Computed values

We ran MS2 on Sc3BTl (Pm-3m, #221) and found that its density of states within about 0.2 eV of the Fermi energy is 0.795 states/eV per atom.
When ordered Cd0.4Zn0.6S0.8Se0.2 (R3m, #160) (1 GPa) is calculated with r2SCAN meta-GGA, the directionally averaged hole effective mass (harmonic mean) is 0.372 m0.
We ran DFT-LDA on ordered Sc0.5Ga0.375Al0.125N (Pm, #6) (remark: doubtful) and found that its directionally averaged hole effective mass (harmonic mean) is 1.669 m0.
When WC-type VN is calculated with PET-OMat-S (machine-learned potential) (remark: without LO-TO splitting), the ω_max(Γ) is 603 1/cm.
We ran Stillinger-Weber (force field) on 18R-ZnS (R3m, #160) (under biaxial strain of +1.5% in the (0001) plane) and found that its average volume per atom is 20.0 Å3/atom. As measured, unstrained ZnS (P63mc) has a volume of 19.81 Å³/atom (diffraction).
We ran optB88-vdW on InGaAlAs3 (Imm2) (remark: doubtful: it includes the strain energy of another functional's geometry) and found that its E_form is -0.39 eV/atom.
When WS2 (P63/mmc) (+1.2% biaxial strain in the (0001) plane) is calculated with PBE+D3(BJ), the lattice parameter a is 3.191 Å, the c-axis length is 12.09 Å, the density is 7.725 g cm⁻³, the ⟨d_NN⟩ is 2.415 Å, the shortest W–neighbor distance in the first coordination shell is 2.415 Å and the distance from tungsten to the furthest atom in its first coordination sphere is 2.415 Å. In the lab, unstrained WS2 (C7, P63/mmc) shows a density of 7.5 g/cm³. In the lab, unstrained WS2 (P63/mmc) shows a = 3.159 Å (synchrotron powder XRD).
We ran rigid-ion Morse (force field) on MgZnSnO4 (Imma) (+2.4% biaxial strain in the (001) plane, other dimensions held) and found that its E_strained − E_unstrained is 12.07 meV/atom and its direction-averaged in-plane stress σ_ip (positive for tension) is 6.654 GPa.
We ran PBE+D3(BJ) on BiVS4 (P-6m2) (spins ferromagnetic) and found that its net magnetic moment μ is 0.13 μB/atom.
We ran r2SCAN meta-GGA on RbBiF4 (R-3m, #166) and found that its average volume per atom is 18.3 Å3/atom.
We ran DFT (PBEsol) on Ba2Zr2Ti3O12 (R-3, #148) (+4.5% axial strain in the [11-20] direction) and found that its average volume per atom is 12.8 Å3/atom.
When SnSi3 (Fmm2) (+5.4% shear strain between [100] and [001]) is calculated with DFT-LDA, the lowest optical-branch frequency at the BZ center (negative for an imaginary mode) is 98.07 1/cm.